DFT results

At the r2SCAN meta-GGA level, monoclinic TlFeS₂ in C2/m shows a mean atomic volume of 25 Å^3/atom. In the lab, it shows a volume of 23.69 Å³/atom (diffraction). According to r2SCAN meta-GGA, orthorhombic Ni₂Ge has a mean atomic volume of 12 Å^3/atom.